{"formula": "MgAl2S4", "sg": "Pnma", "xc": "r2SCANh", "calculated band gap [eV]": 4.15, "measured": "band gap 4.14 eV (single crystal, 300 K, optical energy gap)"}
{"formula": "Sr-åkermanite (distrontium magnesium disilicate)", "sg": "No. 113", "xc": "r2SCAN", "calculated band gap [eV]": 5.26, "measured": "optical gap 7.29 eV (powder, 10 K, host exciton peak in synchrotron VUV excitation spectrum)"}
{"formula": "lead pyrotantalate (Pb2Ta2O7)", "sg": "No. 46", "xc": "HSE06", "calculated band gap [eV]": 3.65}
{"formula": "Fe6O12Te", "sg": "No. 148", "xc": "HSE06", "calculated band gap [eV]": 3.07}
{"formula": "aluminium monoxycarbide (Al2CO)", "sg": "No. 166", "xc": "r2SCAN", "calculated band gap [eV]": 1.21}
{"formula": "titanium vanadium sulfide Ti2V3S6", "sg": "No. 148", "xc": "r2SCAN", "calculated band gap [eV]": 0.15}
{"formula": "manganese zirconium oxide Mn2ZrO6", "sg": "No. 136", "xc": "HSE06", "calculated band gap [eV]": 2.02}
{"formula": "Au3FSe", "sg": "No. 160", "xc": "r2SCAN+rVV10", "calculated band gap [eV]": 0.69}
{"formula": "silver copper fluoride Ag3CuF6", "sg": "No. 14", "xc": "r2SCAN", "calculated band gap [eV]": 0.66}
{"formula": "CuAuCrO5", "sg": "P-1", "xc": "r2SCAN+U", "calculated band gap [eV]": 0.00}
{"formula": "Ra4AcThMo2O12", "sg": "Cc", "xc": "HSE06", "calculated band gap [eV]": 1.59}
{"formula": "B2GaO6Y", "sg": "No. 5", "xc": "HSE06", "calculated band gap [eV]": 6.09}
{"formula": "lutetium molybdenum oxide Lu2MoO5", "sg": "No. 83", "xc": "HSE06", "calculated band gap [eV]": 1.34}
{"formula": "SnSe3", "sg": "C2/m", "xc": "r2SCAN+rVV10", "calculated band gap [eV]": 1.15}
{"formula": "tin selenide Sn4Se7", "sg": "No. 5", "xc": "G0W0 with spin-orbit coupling", "calculated band gap [eV]": 0.98}
{"formula": "BaCdOS", "sg": "I-4m2", "xc": "r2SCAN", "calculated band gap [eV]": 0.61}